Calculated properties

At the r2SCAN level, a Pt_Ni center in Li₂NiCuO₄ (lithium nickel copper oxide) [P2/m] (substituted fraction x = 1/4) shows a lattice constant a of 5.033 Å, a lattice constant b of 2.808 Å, a lattice constant c of 5.084 Å, a mean distance from the doped site to its 6 nearest neighbours of 2.013 Å and a change in volume per atom of 3.495 %.

At the r2SCAN level, Pt substituting for Ir (next to 6 Ir, 2 Ru and 5 Si) in RuIr3Si2 [Pmc21] (1 in 12) shows a lattice constant a of 3.972 Å, a lattice constant b of 7.597 Å, a lattice constant c of 5.319 Å, a mean distance from the doped site to its 13 nearest neighbours of 2.744 Å and a change in volume per atom of 0.374 %.

According to r2SCAN, Ag substituting for Mg (site 2 of 3) in Mg5RhCu4 [P4/mmm] (1 in 20) has a lattice constant a of 3.133 Å, a lattice constant c of 15.31 Å, a mean distance from the doped site to its 8 nearest neighbours of 2.681 Å and a change in volume per atom of -0.459 %.

At the r2SCAN level, a Zn_In center in InAl₄BAs₆ [P3m1] (substituted fraction x = 1/4) shows a lattice constant a of 3.950 Å, a lattice constant c of 19.55 Å, a mean distance from the doped site to its 4 nearest neighbours of 2.410 Å and a change in volume per atom of -1.372 %.

At the HSE06 level, CsHSe [R3m] shows a lattice constant a of 5.694 Å and a lattice constant c of 11.28 Å.

At the r2SCAN level, a vanadium dopant on a tin site in chalcopyrite zinc tin antimonide (V doping level: 25%) shows a lattice constant a of 6.256 Å, a lattice constant c of 12.58 Å, a mean distance from the doped site to its 4 nearest neighbours of 2.679 Å and a change in volume per atom of -2.419 %.

According to r2SCAN, the Pt-Ag compound Pt₄Ag [I4/m] has a lattice constant a of 6.372 Å, a lattice constant c of 3.843 Å, a density of 18.91 g/cm³, a mean distance to the nearest neighbour of 2.755 Å and a shortest distance between two atoms of 2.745 Å.

At the r2SCAN level, Hg substituting for Au in CsAuTe2Se [C2/c] (1 in 6) shows a lattice constant a of 7.056 Å, a lattice constant b of 13.32 Å, a lattice constant c of 8.459 Å, a mean distance from the doped site to its 2 nearest neighbours of 2.687 Å and a change in volume per atom of 3.054 %.

At the r2SCAN level, a Ga_Ge center (site 3 of 3) in LiCo₆Ge₆ (lithium cobalt germanide) [P-31m] (substituted fraction x = 1/18) shows a lattice constant a of 5.006 Å, a lattice constant c of 7.561 Å, a mean distance from the doped site to its 8 nearest neighbours of 2.592 Å and a change in volume per atom of 0.061 %.

At the r2SCAN level, a Pb_Ge center (site 1 of 5) in Ti₄GaGe₇ (titanium gallium germanide) [C2] (substituted fraction x = 1/28) shows a lattice constant a of 5.207 Å, a lattice constant b of 5.207 Å, a lattice constant c of 14.56 Å, a mean distance from the doped site to its 12 nearest neighbours of 2.946 Å and a change in volume per atom of 1.507 %.

At the r2SCAN level, a Cd_Mg center (13-fold site) in magnesium silicide (Mg₂Si) [Pnma] (substituted fraction x = 1/32) shows a lattice constant a of 7.006 Å, a lattice constant b of 4.197 Å, a lattice constant c of 7.993 Å, a mean distance from the doped site to its 13 nearest neighbours of 3.174 Å and a change in volume per atom of 0.206 %.

According to r2SCAN, ScAsTe [P4/nmm] has a lattice constant a of 3.907 Å and a lattice constant c of 8.791 Å.

At the r2SCAN level, a Nb_Te center in Sc₂MnTeO₈ [Cmmm] (substituted fraction x = 1/4) shows a lattice constant a of 6.510 Å, a lattice constant b of 6.777 Å, a lattice constant c of 6.110 Å, a mean distance from the doped site to its 6 nearest neighbours of 1.993 Å and a change in volume per atom of 0.044 %.

At the r2SCAN level, a Pt_Ag center in Mg₂AgGaSe₄ (magnesium silver gallium selenide) [I-42m] (substituted fraction x = 1/8) shows a lattice constant a of 6.020 Å, a lattice constant c of 11.24 Å, a mean distance from the doped site to its 4 nearest neighbours of 2.548 Å and a change in volume per atom of -0.492 %.

According to PBEsol, Al substituting for Zn in MnNi6Zn [P4/mmm] (1 in 4) has a lattice constant a of 4.967 Å, a lattice constant c of 3.501 Å, a mean distance from the doped site to its 12 nearest neighbours of 2.484 Å and a change in volume per atom of 0.027 %.

At the PBEsol level, a Cd_Mg center in Mg-Fe-Sn compound Mg₂Fe₃Sn [R-3m] (substituted fraction x = 1/8) shows a lattice constant a of 5.024 Å, a lattice constant c of 12.73 Å, a mean distance from the doped site to its 16 nearest neighbours of 3.020 Å and a change in volume per atom of 0.154 %.

According to r2SCAN, Hf₂Zr₂N₃ (hafnium zirconium nitride) [C2/m] has a lattice constant a of 10.78 Å, a lattice constant b of 3.247 Å, a lattice constant c of 5.536 Å, a density of 10.19 g/cm³, a mean distance to the nearest neighbour of 2.227 Å and a β of the conventional cell of 102.1 °.

According to r2SCAN, a Sn_P center in ordered In₀.₅Al₀.₅P₀.₂₅As₀.₇₅ [P-4m2] (substituted fraction x = 1/4) has a lattice constant a of 4.132 Å, a lattice constant c of 11.90 Å, a mean distance from the doped site to its 4 nearest neighbours of 2.742 Å and a change in volume per atom of 2.027 %.

At the HSE06 level, a Pd_Co center in Rb₂RhCo₂S₄ (rubidium rhodium cobalt sulfide) [Fmmm] (substituted fraction x = 1/8) shows a lattice constant a of 5.874 Å, a lattice constant b of 10.16 Å, a lattice constant c of 14.28 Å, a mean distance from the doped site to its 4 nearest neighbours of 2.344 Å and a change in volume per atom of 1.078 %.

At the PBEsol level, Ni substituting for Pt (site 2 of 2) in FeRh5Pt4 [P4/mmm] (12.5% Ni) (remark: not the ground state) shows a lattice constant a of 2.695 Å, a lattice constant c of 18.82 Å, a mean distance from the doped site to its 12 nearest neighbours of 2.664 Å and a change in volume per atom of -1.492 %.

According to PBEsol, an Y_Ca center (site 2 of 2) in CaPd₃Si₂ (calcium palladium silicide) [Imm2] (substituted fraction x = 1/6) has a lattice constant a of 7.158 Å, a lattice constant b of 9.781 Å, a lattice constant c of 5.626 Å, a mean distance from the doped site to its 20 nearest neighbours of 3.333 Å and a change in volume per atom of -0.257 %.

According to r2SCAN, ordered YSc₀.₅Ga₀.₅N₂ [C2/m] has a lattice constant a of 10.75 Å, a lattice constant b of 3.268 Å and a lattice constant c of 5.794 Å.

At the PBEsol level, ordered Sn₀.₂₅Ge₀.₇₅S₀.₅Te₀.₅ [Cm] shows a lattice constant a of 6.997 Å, a lattice constant b of 4.031 Å, a lattice constant c of 13.63 Å, a density of 5.757 g/cm³, a mean distance to the nearest neighbour of 2.734 Å and a mean distance from Te to its 3 nearest neighbours of 2.817 Å.

According to PBEsol, orthorhombic platinum silicide [Pnma] has a lattice constant a of 5.585 Å, a lattice constant b of 3.608 Å and a lattice constant c of 5.913 Å. Experimentally, it has a = 5.595, b = 3.603, c = 5.932 Å (diffraction, on the paper's own axes).

According to r2SCAN+rVV10, a Sn_Al center in InAlTe₃ (indium aluminum telluride) [R3m] (substituted fraction x = 1/7) has a lattice constant a of 4.167 Å, a lattice constant c of 30.39 Å and a change in volume per atom of 4.787 %.

According to r2SCAN, In substituting for Si in TiIrCoSi [F-43m] (1 in 8) (remark: not the ground state) has a lattice constant a of 5.971 Å, a mean distance from the doped site to its 8 nearest neighbours of 2.685 Å and a change in volume per atom of 1.896 %.

At the HSE06 level, ordered MgS₀.₅Se₀.₅ [I-42d] shows a lattice constant a of 5.811 Å, a lattice constant c of 11.59 Å, a density of 2.709 g/cm³, a mean distance to the nearest neighbour of 2.488 Å and a shortest distance between two atoms of 2.460 Å.

At the PBEsol level, a Ga_Zn center (3-fold site) in Sr-Pd-Zn compound Sr₂PdZn₅ [P2₁/m] (substituted fraction x = 1/20) shows a lattice constant a of 4.457 Å, a lattice constant b of 9.061 Å, a lattice constant c of 8.430 Å, a mean distance from the doped site to its 3 nearest neighbours of 2.577 Å and a change in volume per atom of 0.025 %.

According to HSE06, Na₂ZnPH [P2₁/m] has a lattice constant a of 6.288 Å, a lattice constant b of 4.023 Å, a lattice constant c of 7.132 Å, a density of 2.769 g/cm³, a mean distance to the nearest neighbour of 2.201 Å and a β of the conventional cell of 107.7 °.

At the r2SCAN level, the La-Pd-Au compound LaPd₂Au [Pmma] shows a lattice constant a of 5.412 Å, a lattice constant b of 4.362 Å and a lattice constant c of 6.978 Å.

At the r2SCAN level, a Hf_Ti center in Ti-Mn-Cu-Ga compound TiMnCu₄Ga₂ [P4/mmm] (substituted fraction x = 1/4) shows a lattice constant a of 4.233 Å, a lattice constant c of 5.943 Å, a mean distance from the doped site to its 14 nearest neighbours of 2.801 Å and a change in volume per atom of 1.326 %.

At the r2SCAN level, Ti substituting for Ga in FeCo2Ga [Fm-3m] (1 in 8) (remark: doubtful) shows a lattice constant a of 5.690 Å, a mean distance from the doped site to its 8 nearest neighbours of 2.456 Å and a change in volume per atom of 0.981 %.